Calculated properties

formula	space group	functional	result	experiment
ZrMnSn	#129	r²SCAN	largest atom-resolved magnetic moment 3.84 Bohr magnetons; magnetization 0.67 T; absolute value of the spin polarization at E_F 17 %; energy of the lowest non-ferromagnetic order relative to the ferromagnetic state 8.6 meV per magnetic atom	-
Sr₂Zn₂TiN₄	#164	r²SCAN	total magnetic moment per atom 0.00 μB/atom	-
post-aragonite CaCO₃	#59	r²SCAN	volume 10.5 Å3/atom	CaCO3 (R-3c): volume 12.25 Å³/atom (297 K, diffraction)
Ti2MnGa	F-43m	r²SCAN	shear modulus G 66 GPa; modulus of elasticity in tension 163 GPa	-